First-principles data

A neutral Ge-on-Nb antisite defect (GeNb) (next to 9 Ge and 1 Si) in ordered TiNbGe3.5Si0.5 [C2] (24-atom cell) was studied in vdW-DF3-opt1, where its electronic density of states near the Fermi level (within about 0.4 eV) equals 0.393 states/eV per atom.
Within optB86b-vdW, Si on the Ga site (SiGa) in In3Ga2AlAs6 [Pmm2] (1 in 4) (remark: doubtful: it includes the strain energy of another functional's geometry) is found to have a ΔE_sub of 1.11 eV.
Within MS1, W on the In site (WIn) in beta-W-type Nb3In (1 in 8) (remark: doubtful: it includes the strain energy of another functional's geometry) is found to have a ΔE_sub of -0.40 eV.
A 2D form of W4SnS10 [Cm] (2 layers) was studied in rVV10, where its vacuum work function equals 5.58 eV.
Within HSE06, a neutral P-on-Sb antisite defect (PSb) (next to 3 Al and 1 Ga) in GaAl2PSb2 [P3m1] (54-atom cell, from the pure elements) is found to have an E_f of -0.75 eV.
Within HSE06, the (101) Ta2Ru3Al surface [P4/mmm] (11.8 Å film) is found to have a vacuum work function of 3.58 eV.
Pt on the Mg site (PtMg) in MgO2 [Pa-3] (12.5% Pt) was studied in r2SCAN (remark: doubtful: the cells may differ in a second way, such as a distortion that only some of them made, so their differences needn't come from the stated change), where its calculated widest DOS gap near the Fermi level EF equals 1.103 eV and its calculated E_gap (HOMO-LUMO) equals 1.103 eV. Experimentally, MgO2 (Pa-3) has an optical gap of 4.41 eV (nanostructure, UV-Vis absorption).
the (100) TiMo2Ga2 surface [P4/mbm] (16.7 Å film) was studied in HSE06, where its vacuum work function equals 4.21 eV.
A neutral Sb vacancy (VSb) (site 3 of 6) in In2GaSb3 [P3m1] (36-atom cell) was studied in rMS-RPBEl, where its calculated E_gap (HOMO-LUMO) equals 0.000 eV.
Within SG4, SrCa2Ga9 [R-3m] is found to have an electronic density of states near the Fermi level (within about 0.4 eV) of 0.416 states/eV per atom.
Within PBEsol, a neutral Ti vacancy (VTi) in TiPt2Al [P4/mmm] (under -1% of biaxial strain in the (001) plane, 48-atom cell) is found to have an average outward displacement of the defect's nearest neighbors of -0.033 Å and a greatest distance moved by any host atom of 0.159 Å.
Sc4CNO2 [I4/mmm] was studied in r2SCAN+rVV10, where its electronic density of states near the Fermi level (within about 0.4 eV) equals 0.187 states/eV per atom.
Within LDA, the (110) surface of VPt3Zn2 [P4/mmm] (7.8 Å film) is found to have a vacuum work function of 4.70 eV.
Within SCAN+rVV10, a neutral Na vacancy (VNa) in NaICl2 [R-3m] (28-atom cell, from the pure elements) (remark: doubtful: it includes the strain energy of another functional's geometry) is found to have an E_f of 3.85 eV.
Ca4Bi2Sb [I-42d] was studied in HISS+SOC, where its electronic density of states near the Fermi level (within about 0.4 eV) equals 0.436 states/eV per atom.
Within r2SCAN, Pb substituting for Al (next to 4 Ag and 8 Al) in Ag6Al5 [Cm] (1 in 15) is found to have a ΔE_sub of 1.27 eV.